Relaxed structures from a DFT study of interstitial Ta in InP (F-43m)

They can include metastable forms and reference structures, such as a clean host or a free molecule. Learned potentials proposed many of the starting structures, and made any amorphous part.

A periodic cell (In27P27Ta, charge +1), relaxed in HSE06:
55
Lattice="-8.8286 0 8.8286 0 8.8286 8.8286 -8.8286 8.8286 0" pbc="T T T"
In -3.024 3.032 0.049
In -0.157 0.241 0.148
In -8.856 5.942 2.93
In -5.915 8.768 2.887
In -3.01 0.16 3.002
In -5.936 3.007 2.965
In -0.058 3.033 3.005
In -2.974 5.922 2.984
P -4.438 4.431 4.438
P -7.372 7.36 4.423
P -10.306 10.354 4.491
In -11.626 5.897 5.772
In -5.795 11.438 5.788
In -8.846 2.957 5.91
In -2.963 3.008 5.932
In -5.904 5.901 5.902
In -8.842 8.817 5.894
In -2.88 8.756 5.916
In -5.979 0.175 5.984
In -8.8 14.763 6.109
P -7.367 4.415 7.37
P -10.31 7.339 7.363
P -4.42 7.356 7.373
P -13.217 10.331 7.404
P -7.362 10.267 7.363
P -10.311 13.26 7.424
In -5.908 2.954 8.845
In -8.836 5.878 8.838
In -11.801 8.79 8.84
In -5.896 8.814 8.838
In -8.828 11.765 8.831
In -6.094 14.79 8.827
In -2.924 5.94 8.851
P -10.337 4.456 10.327
P -13.283 7.289 10.256
P -7.357 7.336 10.312
P -10.268 10.232 10.283
P -4.497 10.354 10.305
P -13.164 13.199 10.259
P -7.421 13.267 10.314
P -16.196 10.391 10.401
P -10.381 16.274 10.382
In -5.754 5.891 11.613
In -11.736 11.716 11.742
In -8.836 8.777 11.811
P -13.136 10.124 13.148
P -7.403 10.328 13.225
P -15.932 13.167 13.23
P -10.267 13.207 13.18
P -10.239 7.273 13.302
P -13.309 16.181 13.316
Ta -14.776 14.561 14.752
P -13.278 13.196 15.952
P -10.408 10.396 16.194
P -16.299 16.466 16.322

A periodic cell (In27P27Ta, net moment 1 μB), relaxed in HSE06:
55
Lattice="-8.8286 0 8.8286 0 8.8286 8.8286 -8.8286 8.8286 0" pbc="T T T"
In -3.088 3.086 0.119
In -0.342 0.426 0.354
In -3.037 0.131 3.038
In -5.978 2.999 2.988
In -2.999 5.984 2.99
In -0.117 3.085 3.078
P -4.432 4.426 4.428
P -7.36 7.35 4.399
P -10.335 10.339 4.519
In -11.505 5.782 5.731
In -5.719 11.402 5.728
In -5.892 5.894 5.891
In -8.819 8.808 5.885
In -2.834 8.764 5.931
In -2.989 3.002 5.97
P -10.3 7.318 7.334
P -13.287 10.242 7.333
P -7.319 10.274 7.328
P -10.22 13.295 7.322
P -7.358 4.399 7.361
P -4.395 7.346 7.364
In -8.824 5.875 8.828
In -11.817 8.787 8.808
In -5.881 8.803 8.825
In -14.746 11.716 8.812
In -8.801 11.794 8.793
In -11.677 14.749 8.793
P -13.312 7.28 10.205
P -10.22 10.204 10.218
P -13.103 13.13 10.158
P -7.332 13.291 10.224
P -10.349 4.499 10.349
P -7.331 7.316 10.308
P -4.518 10.337 10.342
P -10.44 16.256 10.446
P -16.223 10.486 10.493
In -14.554 14.61 11.512
In -14.751 8.767 11.669
In -11.691 11.677 11.694
In -8.793 14.749 11.685
In -8.816 8.785 11.815
P -13.083 10.068 13.094
P -10.153 13.128 13.111
P -15.901 13.117 13.182
P -10.211 7.276 13.308
P -7.341 10.243 13.286
P -13.238 16.046 13.251
Ta -14.586 14.483 14.587
In -8.815 11.712 14.756
In -17.42 14.912 14.949
In -14.937 17.526 14.926
P -13.175 13.129 15.902
P -10.489 10.481 16.237
P -16.615 16.652 16.615
In -14.965 14.905 17.425

A periodic cell (In27P27Ta, charge +4, net moment 1 μB), relaxed in HSE06:
55
Lattice="-8.8286 0 8.8286 0 8.8286 8.8286 -8.8286 8.8286 0" pbc="T T T"
In -0.085 0.098 0.081
In -2.872 2.889 0.054
In -5.88 5.893 0.227
In -2.84 0.095 2.837
In -0.061 2.88 2.857
In -5.859 2.946 2.956
In -2.949 5.848 2.956
In -8.794 5.878 2.958
In -5.887 8.786 2.953
P -4.406 4.396 4.414
P -7.334 7.325 4.415
P -10.276 10.287 4.446
In -5.879 0.193 5.878
In -8.794 2.947 5.888
In -2.949 2.946 5.867
In -11.526 5.893 5.868
In -5.87 5.865 5.875
In -0.218 5.892 5.878
In -8.795 8.786 5.862
In -2.949 8.786 5.889
In -5.876 11.507 5.871
P -7.335 4.399 7.338
P -4.408 7.327 7.339
P -10.254 7.373 7.392
P -7.375 10.241 7.382
P -13.198 10.304 7.38
P -10.312 13.195 7.378
In -5.886 2.948 8.796
In -8.792 5.849 8.795
In -2.953 5.88 8.798
In -11.746 8.83 8.831
In -5.856 8.786 8.799
In -8.815 11.756 8.82
P -10.288 4.438 10.287
P -13.184 7.372 10.325
P -7.389 7.376 10.258
P -16.132 10.287 10.301
P -10.292 10.304 10.286
P -4.442 10.289 10.28
P -13.207 13.195 10.264
P -7.37 13.192 10.321
P -10.285 16.125 10.291
In -5.873 5.894 11.532
In -8.833 8.837 11.741
In -11.76 11.759 11.758
P -10.316 7.377 13.187
P -13.195 10.243 13.2
P -7.377 10.303 13.199
P -10.26 13.191 13.208
P -16.083 13.266 13.326
P -13.272 16.076 13.29
Ta -14.702 14.69 14.703
P -10.301 10.292 16.135
P -13.321 13.278 16.082
P -16.12 16.072 16.136

A periodic cell (In27P27Ta, charge -1, net moment 2 μB), relaxed in HSE06 with forces of up to 0.11 eV/Å left:
55
Lattice="-8.8286 0 8.8286 0 8.8286 8.8286 -8.8286 8.8286 0" pbc="T T T"
In -3.082 3.095 0.076
In -0.304 0.43 0.322
In -5.914 8.753 2.839
In -2.979 5.959 2.982
In -0.118 3.04 3.115
P -4.431 4.415 4.426
P -7.363 7.349 4.404
P -10.398 10.261 4.462
In -5.807 11.429 5.67
In -11.543 5.871 5.757
In -8.814 2.921 5.923
In -5.891 5.891 5.893
In -8.858 8.803 5.874
In -11.833 11.763 5.942
P -7.351 10.27 7.304
P -10.247 13.248 7.292
P -7.348 4.41 7.387
P -10.281 7.326 7.391
P -4.396 7.355 7.353
P -13.299 10.26 7.396
In -11.815 8.787 8.845
In -5.894 8.821 8.805
In -8.812 11.786 8.789
In -11.666 14.737 8.756
In -8.802 5.875 8.881
In -14.728 11.767 8.883
P -13.317 7.251 10.207
P -13.085 13.201 10.205
P -7.332 13.27 10.228
P -7.307 7.346 10.329
P -10.229 10.224 10.258
P -4.507 10.345 10.301
P -10.336 4.46 10.353
P -10.382 16.234 10.37
P -16.217 10.477 10.501
In -14.497 14.706 11.601
In -11.697 11.71 11.728
In -8.785 14.741 11.681
In -8.805 8.794 11.836
In -3.072 8.847 11.766
In -5.964 11.804 11.806
P -13.099 10.077 13.1
P -15.894 13.117 13.053
P -10.177 13.188 13.145
P -10.205 7.263 13.312
P -7.331 10.253 13.314
P -13.237 16.214 13.372
Ta -14.601 14.458 14.584
In -11.662 8.769 14.742
In -17.407 14.836 14.933
In -14.914 17.529 14.967
P -13.171 13.1 15.853
P -10.47 10.482 16.218
P -16.624 16.615 16.591
In -14.966 14.867 17.401

A periodic cell (In27P27Ta, charge -1), relaxed in HSE06 with forces of up to 0.13 eV/Å left:
55
Lattice="-8.8286 0 8.8286 0 8.8286 8.8286 -8.8286 8.8286 0" pbc="T T T"
In -3.111 3.128 0.09
In -0.451 0.421 0.456
In -3.082 0.157 3.073
In -0.101 3.128 3.101
P -4.425 4.423 4.422
P -7.364 7.348 4.401
P -10.333 10.361 4.515
In -5.89 5.886 5.889
In -8.824 8.818 5.882
In -3 2.99 5.988
P -10.298 7.313 7.319
P -13.315 10.205 7.304
P -7.317 10.29 7.315
P -10.21 13.297 7.312
P -7.358 4.392 7.365
P -4.399 7.346 7.364
In -8.821 5.885 8.827
In -11.825 8.79 8.794
In -5.883 8.819 8.82
In -14.762 11.665 8.792
In -8.802 11.797 8.8
In -11.676 14.737 8.787
P -13.091 13.07 10.107
P -13.32 7.288 10.204
P -10.206 10.181 10.22
P -7.317 13.304 10.21
P -10.352 4.508 10.344
P -7.308 7.312 10.303
P -4.517 10.364 10.329
P -16.255 10.487 10.503
P -10.517 16.224 10.513
In -14.508 14.572 11.456
In -14.757 8.778 11.67
In -11.682 11.66 11.69
In -8.794 14.74 11.678
In -11.82 6.003 11.819
In -8.784 8.783 11.836
In -5.996 11.822 11.822
P -13.101 10.086 13.112
P -10.104 13.074 13.106
P -15.873 13.168 13.144
P -13.143 15.958 13.146
P -10.201 7.28 13.325
P -7.291 10.204 13.321
In -11.458 14.579 14.517
In -14.557 11.471 14.558
Ta -14.555 14.572 14.55
In -11.663 8.774 14.762
In -8.784 11.663 14.769
In -17.371 14.952 15.002
In -14.973 17.373 14.984
P -13.157 13.183 15.874
P -10.498 10.488 16.26
P -16.718 16.717 16.712
In -15.002 14.965 17.374

A periodic cell (In27P27Ta, charge -3, net moment 2 μB), relaxed in HSE06 with forces of up to 0.16 eV/Å left:
55
Lattice="-8.8286 0 8.8286 0 8.8286 8.8286 -8.8286 8.8286 0" pbc="T T T"
In -5.795 5.716 0.084
In -2.825 5.815 3.023
In -8.643 11.678 3.263
P -10.491 10.046 4.218
P -4.398 4.342 4.426
P -7.38 7.308 4.39
In -8.978 8.758 5.83
In -11.771 11.566 5.791
In -5.877 5.865 5.87
In -8.944 14.707 6.054
In -11.75 5.606 6.156
In -14.769 8.959 6.184
P -7.461 10.338 7.142
P -4.403 7.348 7.324
P -10.324 13.038 7.323
P -7.315 4.367 7.367
P -10.23 7.199 7.455
P -13.147 10.304 7.542
In -5.884 9.009 8.597
In -11.735 14.618 8.721
In -8.826 0.037 8.796
In -11.688 3.17 8.836
In -8.842 11.598 8.847
In -11.671 8.723 8.92
In -14.69 11.773 8.912
In -8.671 5.853 8.972
P -10.219 16.086 10.141
P -7.112 7.46 10.161
P -4.378 10.383 10.151
P -16.186 10.256 10.278
P -7.394 13.125 10.325
P -13.125 13.191 10.284
P -13.177 7.235 10.356
P -10.093 4.344 10.466
P -10.151 10.095 10.455
In -5.142 6.445 11.509
In -3.169 8.539 11.489
In -14.696 8.773 11.722
In -8.847 14.665 11.748
In -11.732 11.648 11.753
In -5.843 11.695 11.751
In -8.588 8.487 11.969
P -7.622 5.88 12.686
P -13.379 10.366 13.195
P -7.299 10.249 13.308
P -10.319 13.195 13.251
P -10.398 7.395 13.412
P -13.032 16.383 13.886
In -15.378 11.947 14.03
Ta -14.775 14.716 14.316
In -11.914 8.952 14.691
In -8.815 11.749 14.705
P -13.546 12.964 16.063
P -10.335 10.336 16.178
P -16.122 16.088 16.327

A periodic cell (In27P27Ta, charge -2, net moment 1 μB), relaxed in HSE06 with forces of up to 0.14 eV/Å left:
55
Lattice="-8.8286 0 8.8286 0 8.8286 8.8286 -8.8286 8.8286 0" pbc="T T T"
In -5.783 5.709 0.122
In -2.828 5.81 3.025
In -8.618 11.679 3.259
P -10.484 10.037 4.216
P -4.405 4.34 4.42
P -7.374 7.314 4.4
In -8.985 8.748 5.833
In -11.786 11.557 5.765
In -8.8 2.926 5.88
In -5.874 5.868 5.869
In -3.08 8.964 5.896
In -0.179 5.911 6.065
In -14.744 8.96 6.119
In -11.728 5.591 6.187
P -7.465 10.334 7.134
P -4.4 7.34 7.33
P -10.335 13.022 7.307
P -7.302 4.367 7.372
P -10.235 7.217 7.475
P -13.14 10.275 7.518
In -5.878 9.019 8.577
In -11.747 14.589 8.714
In -8.833 11.607 8.838
In -11.672 3.166 8.864
In -11.678 8.725 8.938
In -14.695 11.753 8.902
In -8.672 5.84 8.969
P -7.147 7.492 10.143
P -10.214 16.049 10.125
P -4.381 10.379 10.15
P -16.177 10.23 10.265
P -7.406 13.129 10.324
P -13.148 13.187 10.316
P -13.176 7.24 10.372
P -10.081 4.345 10.482
P -10.167 10.127 10.451
In -5.156 6.494 11.412
In -3.11 8.576 11.442
In -14.692 8.774 11.737
In -5.847 11.703 11.741
In -11.734 11.654 11.791
In -8.841 14.674 11.767
In -8.634 8.537 11.939
P -7.593 5.922 12.729
P -13.38 10.362 13.221
P -7.302 10.253 13.29
P -10.312 13.2 13.261
P -10.417 7.42 13.399
P -13.072 16.243 13.752
In -15.354 11.946 14.061
Ta -14.831 14.726 14.436
P -13.512 12.958 16.093
P -10.315 10.342 16.19
P -16.089 16.083 16.31
In -8.83 8.848 17.624

A periodic cell (In27P27Ta, charge +3), relaxed in HSE06 with forces of up to 0.15 eV/Å left:
55
Lattice="-8.8286 0 8.8286 0 8.8286 8.8286 -8.8286 8.8286 0" pbc="T T T"
In -2.916 2.929 0.044
In -5.938 5.922 0.2
In -2.877 0.119 2.886
In -8.819 5.898 2.945
In -5.88 2.949 2.971
In -2.958 5.862 2.965
In -5.895 8.794 2.951
P -4.418 4.404 4.427
P -7.349 7.335 4.418
P -10.268 10.319 4.454
In -11.568 5.912 5.837
In -5.883 0.149 5.886
In -2.961 2.948 5.884
In -8.807 2.951 5.893
In -5.884 5.879 5.888
In -0.2 5.91 5.937
In -8.814 8.797 5.87
In -2.949 8.797 5.903
In -5.887 11.525 5.879
P -7.349 4.407 7.352
P -4.414 7.336 7.357
P -10.276 7.37 7.387
P -7.384 10.244 7.392
P -13.216 10.296 7.382
P -10.33 13.2 7.396
In -5.89 2.948 8.804
In -8.811 5.864 8.812
In -2.949 5.897 8.829
In -11.76 8.83 8.837
In -5.87 8.794 8.822
In -8.828 11.757 8.832
In -8.888 0.119 8.883
P -10.301 4.441 10.299
P -13.206 7.366 10.322
P -7.389 7.369 10.282
P -16.141 10.309 10.32
P -10.297 10.294 10.298
P -4.455 10.31 10.287
P -13.213 13.199 10.274
P -7.383 13.198 10.33
P -10.295 16.179 10.301
In -5.828 5.925 11.576
In -8.859 2.932 11.725
In -8.838 8.834 11.762
In -11.765 11.757 11.765
P -10.317 7.37 13.214
P -13.205 10.243 13.21
P -7.381 10.298 13.223
P -10.267 13.201 13.208
P -13.238 16.139 13.248
P -16.107 13.273 13.33
Ta -14.712 14.699 14.716
P -10.326 10.321 16.15
P -13.32 13.279 16.096
P -16.183 16.134 16.187

A periodic cell (In27P27Ta, charge +1, net moment 2 μB), relaxed in HSE06:
55
Lattice="-8.8286 0 8.8286 0 8.8286 8.8286 -8.8286 8.8286 0" pbc="T T T"
In -2.92 2.926 0.04
In -6.021 6.008 0.123
In -8.878 8.898 0.171
In -5.912 3.004 2.945
In -3.015 0.069 2.983
In -0.04 3.024 3.003
In -8.846 5.908 2.983
In -2.992 5.907 2.951
In -5.915 8.822 2.968
P -4.437 4.434 4.431
P -7.382 7.371 4.447
P -10.326 10.326 4.451
In -11.615 5.928 5.785
In -5.887 11.536 5.795
In -5.943 0.152 5.918
In -8.826 2.929 5.917
In -2.972 2.978 5.904
In -5.905 5.905 5.902
In -0.098 5.919 5.934
In -8.856 8.841 5.903
In -2.9 8.801 5.916
P -7.371 4.42 7.367
P -10.313 7.368 7.373
P -4.414 7.36 7.365
P -13.247 10.329 7.385
P -7.375 10.281 7.372
P -10.318 13.245 7.382
In -5.913 2.959 8.84
In -8.848 5.885 8.826
In -2.942 5.914 8.837
In -11.809 8.824 8.832
In -5.886 8.828 8.825
In -8.81 11.806 8.827
P -10.332 4.445 10.316
P -13.278 7.39 10.329
P -7.383 7.369 10.278
P -10.297 10.297 10.264
P -4.465 10.335 10.303
P -13.206 13.214 10.271
P -7.408 13.285 10.337
P -16.186 10.37 10.392
P -10.364 16.195 10.386
In -5.866 5.881 11.631
In -8.842 8.84 11.754
In -11.757 11.756 11.753
P -10.299 7.348 13.211
P -13.175 10.21 13.199
P -7.385 10.335 13.198
P -10.264 13.196 13.22
P -16.049 13.288 13.293
P -13.339 16.137 13.292
Ta -14.666 14.596 15.076
P -13.115 13.078 15.94
P -16.337 16.361 16.126
P -10.285 10.282 16.226

A periodic cell (In27P27Ta, charge +2, net moment 3 μB), relaxed in HSE06 with forces of up to 0.19 eV/Å left:
55
Lattice="-8.8286 0 8.8286 0 8.8286 8.8286 -8.8286 8.8286 0" pbc="T T T"
In -5.945 5.912 0.132
In -2.898 0.078 2.873
In -5.869 2.943 2.944
In -8.818 5.885 2.936
In -2.948 5.862 2.947
In -5.892 8.787 2.931
P -4.406 4.396 4.413
P -7.344 7.326 4.407
P -10.274 10.295 4.42
In -11.602 5.916 5.814
In -5.859 0.137 5.884
In -8.801 2.939 5.884
In -2.937 2.938 5.868
In -5.873 5.87 5.877
In -0.129 5.884 5.93
In -8.82 8.789 5.859
In -2.927 8.781 5.889
In -5.89 11.534 5.857
P -7.335 4.396 7.346
P -4.398 7.323 7.349
P -10.269 7.348 7.375
P -7.371 10.224 7.376
P -13.202 10.307 7.38
P -10.306 13.191 7.381
In -11.742 2.943 8.832
In -5.877 2.945 8.819
In -8.793 5.862 8.811
In -11.756 8.812 8.825
In -5.858 8.783 8.819
In -8.816 11.738 8.824
In -11.753 14.711 8.818
In -8.86 0.084 8.86
P -10.294 4.43 10.283
P -13.216 7.345 10.299
P -7.35 7.341 10.29
P -16.153 10.307 10.315
P -10.281 10.269 10.296
P -4.43 10.313 10.26
P -13.188 13.199 10.274
P -7.376 13.2 10.314
P -10.282 16.176 10.289
In -5.813 5.882 11.633
In -8.85 2.943 11.735
In -8.812 8.807 11.764
In -11.753 11.738 11.762
P -10.294 7.339 13.215
P -13.2 10.221 13.206
P -7.36 10.297 13.216
P -10.263 13.197 13.208
P -13.213 16.186 13.236
P -16.119 13.218 13.279
Ta -14.7 14.679 14.704
P -10.311 10.306 16.149
P -13.308 13.241 16.099
P -16.189 16.183 16.173

A periodic cell (In27P27Ta, charge +5), relaxed in DD-RSH-CAM:
55
Lattice="-8.8286 0 8.8286 0 8.8286 8.8286 -8.8286 8.8286 0" pbc="T T T"
In -0.102 0.09 0.104
In -2.832 2.821 0.087
In -5.867 5.898 0.256
In -2.814 0.088 2.826
In -0.086 2.819 2.838
In -5.856 2.95 2.959
In -2.956 5.845 2.96
In -8.778 5.87 2.967
In -5.882 8.776 2.969
P -4.403 4.392 4.414
P -7.328 7.318 4.421
P -10.276 10.267 4.471
In -5.877 0.253 5.87
In -8.792 2.953 5.885
In -2.954 2.95 5.87
In -11.491 5.899 5.883
In -5.87 5.854 5.875
In -0.254 5.902 5.863
In -8.775 8.775 5.874
In -2.966 8.78 5.881
In -5.874 11.495 5.874
P -7.338 4.395 7.34
P -4.411 7.32 7.332
P -10.249 7.39 7.41
P -13.189 10.311 7.393
P -7.378 10.251 7.389
P -10.311 13.196 7.372
In -5.887 2.952 8.794
In -8.788 5.847 8.79
In -2.962 5.874 8.784
In -5.859 8.778 8.782
In -11.737 8.85 8.846
In -8.817 11.769 8.82
P -7.407 7.397 10.247
P -10.285 4.438 10.291
P -13.171 7.387 10.332
P -16.115 10.269 10.299
P -10.293 10.333 10.286
P -4.454 10.268 10.286
P -13.209 13.198 10.262
P -7.364 13.19 10.32
P -10.284 16.094 10.295
In -5.887 5.903 11.492
In -8.85 8.857 11.728
In -11.763 11.771 11.757
P -10.327 7.394 13.169
P -13.193 10.251 13.193
P -7.392 10.316 13.183
P -10.26 13.194 13.206
P -16.092 13.304 13.313
P -13.308 16.088 13.312
Ta -14.7 14.689 14.707
P -10.293 10.271 16.117
P -13.308 13.303 16.096
P -16.095 16.088 16.099

A periodic cell (In27P27Ta, charge +3), relaxed in DD-RSH-CAM:
55
Lattice="-8.8286 0 8.8286 0 8.8286 8.8286 -8.8286 8.8286 0" pbc="T T T"
In -0.056 0.1 0.05
In -5.89 5.885 0.212
In -2.875 0.098 2.86
In -8.81 5.889 2.943
In -2.942 5.851 2.946
In -5.897 8.797 2.933
In -5.858 2.938 2.957
P -4.41 4.406 4.413
P -7.345 7.337 4.406
P -10.273 10.309 4.424
In -5.876 0.138 5.873
In -8.791 2.937 5.888
In -2.952 2.941 5.857
In -11.539 5.884 5.868
In -5.875 5.884 5.872
In -0.19 5.889 5.886
In -8.818 8.801 5.852
In -2.929 8.795 5.898
In -5.871 11.488 5.879
P -7.334 4.405 7.336
P -4.402 7.333 7.344
P -10.26 7.368 7.388
P -7.38 10.229 7.387
P -13.209 10.293 7.365
P -10.316 13.194 7.371
In -11.73 2.944 8.848
In -5.883 2.944 8.792
In -8.797 5.853 8.805
In -2.941 5.887 8.808
In -11.753 8.829 8.828
In -5.848 8.794 8.819
In -8.819 11.756 8.818
P -10.29 4.433 10.284
P -13.193 7.365 10.317
P -7.378 7.367 10.269
P -16.143 10.306 10.298
P -10.29 10.296 10.287
P -4.43 10.311 10.272
P -13.205 13.196 10.266
P -7.374 13.188 10.326
P -10.288 16.159 10.289
In -5.862 5.891 11.563
In -8.854 2.942 11.71
In -8.831 8.832 11.746
In -11.759 11.754 11.76
P -10.309 7.366 13.197
P -13.193 10.229 13.198
P -7.367 10.29 13.209
P -10.255 13.189 13.208
P -13.232 16.059 13.275
P -16.054 13.237 13.358
Ta -14.699 14.69 14.709
P -10.302 10.31 16.148
P -13.346 13.263 16.06
P -16.14 16.06 16.168

A periodic cell (In27P27Ta, charge +2, net moment 1 μB), relaxed in DD-RSH-CAM:
55
Lattice="-8.8286 0 8.8286 0 8.8286 8.8286 -8.8286 8.8286 0" pbc="T T T"
In -5.948 5.906 0.174
In -2.892 0.116 2.885
In -2.945 5.853 2.949
In -5.895 8.794 2.93
In -5.865 2.925 2.959
P -4.411 4.396 4.416
P -7.347 7.329 4.402
P -10.248 10.329 4.416
In -11.574 5.902 5.81
In -5.867 0.064 5.871
In -8.793 2.924 5.886
In -2.949 2.925 5.863
In -5.875 5.877 5.876
In -0.162 5.9 5.944
In -8.819 8.799 5.852
In -2.927 8.791 5.899
In -5.88 11.512 5.873
P -7.334 4.396 7.338
P -4.398 7.326 7.352
P -10.266 7.351 7.366
P -7.376 10.223 7.386
P -13.217 10.273 7.353
P -10.325 13.182 7.383
In -5.878 2.925 8.792
In -11.763 2.987 8.826
In -8.799 5.856 8.803
In -11.763 8.805 8.816
In -5.852 8.788 8.825
In -8.823 11.739 8.826
In -11.754 14.718 8.829
In -8.861 0.115 8.85
P -10.291 4.435 10.283
P -13.21 7.346 10.31
P -7.365 7.346 10.278
P -16.151 10.32 10.316
P -10.289 10.261 10.291
P -4.426 10.323 10.258
P -13.2 13.182 10.258
P -7.377 13.181 10.33
P -10.286 16.202 10.287
In -5.8 5.911 11.592
In -8.82 2.993 11.735
In -8.816 8.807 11.765
In -11.754 11.739 11.758
In -8.824 14.722 11.754
P -10.303 7.346 13.216
P -13.196 10.224 13.203
P -7.354 10.272 13.227
P -10.247 13.182 13.201
P -13.181 16.114 13.208
P -16.061 13.253 13.355
Ta -14.695 14.689 14.711
P -13.347 13.271 16.054
P -10.326 10.329 16.156
P -16.199 16.111 16.213

A periodic cell (In27P27Ta, charge +1), relaxed in DD-RSH-CAM:
55
Lattice="-8.8286 0 8.8286 0 8.8286 8.8286 -8.8286 8.8286 0" pbc="T T T"
In -0.155 0.238 0.145
In -3.028 3.036 0.05
In -8.856 5.943 2.93
In -5.916 8.766 2.884
In -3.012 0.164 3.005
In -5.935 3.005 2.965
In -0.059 3.037 3.007
In -2.975 5.921 2.984
P -4.438 4.431 4.438
P -7.372 7.361 4.423
P -10.303 10.354 4.492
In -11.624 5.899 5.771
In -5.795 11.439 5.788
In -8.846 2.955 5.912
In -2.964 3.006 5.93
In -5.903 5.901 5.902
In -8.842 8.816 5.895
In -2.877 8.754 5.917
In -5.976 0.177 5.981
In -8.804 14.759 6.105
P -7.366 4.415 7.37
P -10.31 7.34 7.366
P -4.42 7.356 7.373
P -13.215 10.332 7.405
P -7.363 10.267 7.364
P -10.314 13.256 7.425
In -5.91 2.952 8.845
In -8.835 5.877 8.838
In -11.801 8.79 8.841
In -5.897 8.813 8.838
In -8.828 11.764 8.831
In -6.091 14.785 8.831
In -2.923 5.941 8.851
P -10.338 4.457 10.327
P -13.281 7.287 10.256
P -7.359 7.336 10.313
P -10.268 10.231 10.283
P -4.499 10.354 10.303
P -13.163 13.197 10.257
P -7.422 13.264 10.316
P -16.199 10.392 10.404
P -10.383 16.277 10.384
In -5.752 5.894 11.611
In -11.737 11.714 11.743
In -8.836 8.777 11.812
P -13.134 10.119 13.147
P -7.404 10.329 13.223
P -15.938 13.174 13.235
P -10.265 13.205 13.179
P -10.238 7.271 13.3
P -13.308 16.188 13.315
Ta -14.767 14.567 14.744
P -13.281 13.202 15.957
P -10.411 10.398 16.196
P -16.296 16.459 16.317

A periodic cell (In27P27Ta, net moment 1 μB), relaxed in DD-RSH-CAM:
55
Lattice="-8.8286 0 8.8286 0 8.8286 8.8286 -8.8286 8.8286 0" pbc="T T T"
In -3.095 3.091 0.126
In -0.348 0.436 0.361
In -3.04 0.137 3.043
In -5.979 2.999 2.989
In -2.999 5.985 2.99
In -0.123 3.091 3.084
P -4.431 4.426 4.426
P -7.36 7.351 4.399
P -10.334 10.339 4.524
In -11.501 5.781 5.727
In -5.717 11.399 5.726
In -5.892 5.894 5.891
In -8.818 8.807 5.888
In -2.829 8.76 5.932
In -2.991 3.003 5.971
P -10.303 7.318 7.336
P -13.289 10.239 7.329
P -7.32 10.277 7.329
P -10.218 13.295 7.317
P -7.358 4.399 7.361
P -4.395 7.346 7.363
In -8.823 5.876 8.827
In -11.819 8.787 8.808
In -5.884 8.801 8.824
In -14.747 11.712 8.811
In -8.802 11.795 8.794
In -11.673 14.75 8.79
P -13.314 7.274 10.2
P -10.22 10.203 10.217
P -13.099 13.127 10.151
P -7.327 13.29 10.222
P -10.349 4.504 10.348
P -7.332 7.316 10.311
P -4.523 10.336 10.342
P -10.444 16.258 10.45
P -16.223 10.494 10.501
In -14.55 14.609 11.509
In -14.752 8.764 11.664
In -11.692 11.676 11.695
In -8.79 14.75 11.681
In -8.817 8.785 11.816
P -13.079 10.058 13.091
P -10.146 13.125 13.107
P -15.906 13.121 13.185
P -10.207 7.27 13.309
P -7.338 10.241 13.287
P -13.238 16.052 13.251
Ta -14.575 14.478 14.577
In -8.814 11.708 14.758
In -17.415 14.908 14.947
In -14.935 17.521 14.923
P -13.178 13.133 15.907
P -10.497 10.489 16.239
P -16.618 16.655 16.617
In -14.964 14.901 17.421

A periodic cell (In27P27Ta, charge +4, net moment 1 μB), relaxed in DD-RSH-CAM:
55
Lattice="-8.8286 0 8.8286 0 8.8286 8.8286 -8.8286 8.8286 0" pbc="T T T"
In -2.876 2.893 0.05
In -0.081 0.094 0.077
In -5.879 5.892 0.228
In -2.845 0.092 2.841
In -0.057 2.884 2.861
In -5.857 2.945 2.957
In -2.949 5.846 2.956
In -8.794 5.878 2.958
In -5.888 8.785 2.953
P -4.406 4.396 4.415
P -7.334 7.325 4.415
P -10.276 10.287 4.446
In -5.879 0.193 5.878
In -8.794 2.946 5.889
In -2.95 2.946 5.867
In -11.524 5.892 5.869
In -5.87 5.864 5.875
In -0.219 5.892 5.877
In -8.795 8.785 5.861
In -2.948 8.786 5.889
In -5.875 11.505 5.872
P -7.334 4.399 7.337
P -4.408 7.326 7.338
P -10.253 7.374 7.394
P -7.376 10.24 7.383
P -13.197 10.305 7.381
P -10.313 13.194 7.378
In -5.886 2.947 8.796
In -8.792 5.848 8.795
In -2.953 5.879 8.798
In -11.745 8.831 8.832
In -5.855 8.785 8.798
In -8.814 11.757 8.82
P -10.288 4.438 10.287
P -13.181 7.374 10.327
P -7.392 7.379 10.255
P -16.132 10.287 10.301
P -10.292 10.307 10.286
P -4.442 10.29 10.279
P -13.206 13.195 10.263
P -7.37 13.19 10.322
P -10.285 16.125 10.291
In -5.875 5.894 11.531
In -8.834 8.838 11.74
In -11.761 11.759 11.759
P -10.317 7.379 13.184
P -13.194 10.241 13.198
P -7.379 10.305 13.197
P -10.259 13.19 13.207
P -16.083 13.266 13.326
P -13.272 16.076 13.291
Ta -14.702 14.691 14.703
P -10.302 10.293 16.135
P -13.321 13.28 16.082
P -16.12 16.072 16.136

A periodic cell (In27P27Ta, charge -1, net moment 2 μB), relaxed in DD-RSH-CAM:
55
Lattice="-8.8286 0 8.8286 0 8.8286 8.8286 -8.8286 8.8286 0" pbc="T T T"
In -3.093 3.115 0.082
In -0.304 0.462 0.33
In -5.918 8.743 2.832
In -2.985 5.956 2.989
In -0.136 3.044 3.151
P -4.435 4.402 4.426
P -7.369 7.342 4.402
P -10.418 10.242 4.462
In -5.811 11.421 5.655
In -11.525 5.863 5.765
In -8.809 2.927 5.93
In -5.888 5.892 5.889
In -8.868 8.793 5.871
In -11.853 11.741 5.947
P -4.394 7.357 7.348
P -7.356 10.267 7.292
P -10.242 13.233 7.265
P -7.341 4.417 7.392
P -10.272 7.315 7.407
P -13.316 10.255 7.417
In -11.648 14.735 8.731
In -11.816 8.782 8.849
In -5.894 8.829 8.793
In -8.817 11.779 8.782
In -8.791 5.87 8.9
In -14.731 11.779 8.904
P -13.319 7.237 10.203
P -13.07 13.214 10.2
P -7.328 13.261 10.215
P -7.292 7.353 10.329
P -10.228 10.22 10.26
P -4.512 10.349 10.296
P -10.337 4.459 10.366
P -10.38 16.235 10.356
P -16.219 10.491 10.527
In -14.457 14.742 11.601
In -3.082 8.837 11.747
In -11.696 11.714 11.728
In -8.782 14.74 11.665
In -8.798 8.793 11.835
In -5.973 11.796 11.808
P -15.887 13.128 13.039
P -13.095 10.069 13.088
P -10.165 13.188 13.141
P -10.203 7.262 13.307
P -7.331 10.249 13.324
P -13.218 16.239 13.407
Ta -14.587 14.468 14.554
In -11.655 8.773 14.742
In -17.402 14.832 14.913
In -14.939 17.523 14.993
P -13.181 13.098 15.848
P -10.481 10.498 16.22
P -16.653 16.604 16.611
In -14.962 14.862 17.39
